Computed values

r²SCAN+D3(BJ)-ATM run on NbSiC2 in P3m1 finished: theoretical band gap = 0.00 eV
r2SCAN run on PtGeO2 in R-3m, no. 166 finished: theoretical band gap = 0.00 eV
PBE run on YAg2 in I4/mmm finished: theoretical band gap = 0.00 eV
GW (G₀W₀@PBE) run on vacancy-ordered double perovskite Cs2SnCl6 in Fm-3m, no. 225, biaxially strained by +1% in the (001) plane finished: theoretical band gap = 5.25 eV; vs experimental value: unstrained Cs2SnCl6 (Fm-3m): optical gap = 4.89 eV (powder, diffuse reflectance)
HSE06@PBE run on antifluorite Li2O finished: theoretical band gap = 6.67 eV; vs experimental value: optical gap = 6.6 eV (optical absorption)
r2SCAN run on zinc-blende ZnS finished: theoretical band gap = 2.72 eV; vs experimental value: band gap = 3.68 eV (cubic, 298 K)
PBE+D3 run on B3 ZnO, biaxially strained by +3% in the (111) plane finished: theoretical band gap = 0.50 eV; vs experimental value: unstrained ZnO (zinc blende, F-43m): band gap = 3.27 eV
PBE run on w-BN in P6_3mc, no. 186 finished: theoretical band gap = 5.20 eV; vs experimental value: BN (phase not stated): band gap = 6.4 eV (300 K, indirect)
PBEsol run on sphalerite-type CdSe, biaxially strained by +2.4% in the (111) plane finished: theoretical band gap = 0.33 eV; vs experimental value: unstrained CdSe (sphalerite, F-43m): band gap = 1.7 eV (300 K, direct)
GW (G₀W₀@LDA) run on rock-salt CaSe in Fm-3m finished: theoretical band gap = 3.30 eV; vs experimental value: band gap = 3.85 eV
PBEsol run on AlB2P3 in Imm2 finished: theoretical band gap = 0.27 eV
r2SCAN run on WTaC2 in Imm2, no. 44 finished: theoretical band gap = 0.00 eV
PBE run on PdSe in P6_3/mmc, no. 194 finished: theoretical band gap = 0.00 eV; vs experimental value: PdSe (P42/m): band gap = 0.2 eV (thermal gap)
HSE06 run on hexagonal LaCl3 in P63/m, -1.5% biaxial strain in the (0001) plane finished: theoretical band gap = 5.81 eV; vs experimental value: unstrained LaCl3 (P63/m): band gap = 7.0 eV
r²SCAN0 run on BeZnS2 in P-4m2, no. 115 finished: theoretical band gap = 5.04 eV
r2SCAN run on 2H delafossite AgAlO2 finished: theoretical band gap = 1.91 eV; vs experimental value: AgAlO2 (orthorhombic β, Pna21): band gap = 2.95 eV
WC+SOC run on AuIn2 in Fm-3m, no. 225, under 2 GPa finished: theoretical band gap = 0.00 eV; vs experimental value: AuIn2 (Fm-3m) at ambient pressure: band gap = 0 eV (a metal, no gap)
revTPSS run on heazlewoodite (Ni3S2) finished: theoretical band gap = 0.00 eV; vs experimental value: band gap = 0 eV (a metal, no gap)
GW (G₀W₀@LDA) run on rock-salt LiCl in Fm-3m, no. 225, +3.6% biaxial strain parallel to (001), zero out-of-plane strain finished: theoretical band gap = 8.77 eV; vs experimental value: unstrained LiCl (Fm-3m): band gap = 9.4 eV
HSE06@PBE run on BeZnSeTe in R3m finished: theoretical band gap = 2.33 eV
LDA run on wurtzite AlN, uniaxial strain ε = +3% along [1-100] finished: theoretical band gap = 3.96 eV; vs experimental value: unstrained AlN (hexagonal, P63mc): band gap = 6.28 eV (0 K)
LDA run on ordered Zn0.75Cd0.25Se in P-43m, no. 215 finished: theoretical band gap = 0.97 eV; vs experimental value: Zn0.75Cd0.25Se (alloy, F-43m): band gap = 2.46 eV (film, 15 K, photoluminescence)
PBE0@PBE run on In2GaP3 in I-4m2, no. 119 finished: theoretical band gap = 2.29 eV
r2SCAN run on ZrRuCoSi2 in I-4m2, no. 119 finished: theoretical band gap = 0.00 eV
LDA run on L12 Ni3Ge in Pm-3m, +2.4% uniaxial strain along [111] finished: theoretical band gap = 0.00 eV
r2SCAN run on Ni2Ga3 in P-3m1, -1% biaxial strain in the (0001) plane finished: theoretical band gap = 0.00 eV
HSE06 run on otavite (CdCO3) in R-3c, no. 167, uniaxial strain ε = -0.75% along [0001] finished: theoretical band gap = 4.79 eV
r2SCAN run on bcc Nb, under 3 GPa finished: theoretical band gap = 0.00 eV; vs experimental value: Nb (Im-3m) at ambient pressure: band gap = 0 eV (a metal, no gap)
r2SCAN run on Y2O3 in P-3m1, no. 164, using the La2O3 cell parameters finished: theoretical band gap = 4.14 eV; vs experimental value: unstrained Y2O3 (Ia-3): band gap = 5.7 eV
HSE06@PBE run on HgGa2Te4 in I-4, on the lattice of HgIn2Te4 finished: theoretical band gap = 1.23 eV
GW (G₀W₀@PBE) run on rock-salt BaTe, biaxially strained by +2% in the (110) plane finished: theoretical band gap = 2.47 eV
optB88-vdW run on BaSn in Cmcm, no. 63 finished: theoretical band gap = 0.00 eV